Computed values

Within r²SCAN, PbCd2ZnSe4 [P1] (ordered, space group P1, 58% unlike pairs) is found to have a volume of 27.9 Å³ per atom. Sn2Ge2SSe3 [I4/mmm] (P = 4 GPa) was studied in SCAN, where its volume equals 22.7 Å³ per atom. Ta4V6SnSi [P-3m1] was studied in PBEsol, where its volume equals 15.0 Å³ per atom. Sc5Pt4Hg [P4/mmm] was studied in MACE-MPA-0 (machine-learned potential), where its volume equals 18.7 Å³ per atom. Within CHGNet 0.3.0 (machine-learned potential), AlAuB4 [P6/mmm] (P = 6 GPa) is found to have a volume of 9.5 Å³ per atom. In experiments on CF5NS2 (P-1), the volume is 15.72 Å³/atom (diffraction). CF5NS2 [P-1] was studied in HSE06+D3, where its volume equals 15.5 Å³ per atom. YbPd2 [Fd-3m] was studied in PBEsol (remark: doubtful: two programs disagree under PBEsol), where its volume equals 18.1 Å³ per atom. Within PBEsol, FePtNi3 [Imm2] is found to have a volume of 11.6 Å³ per atom.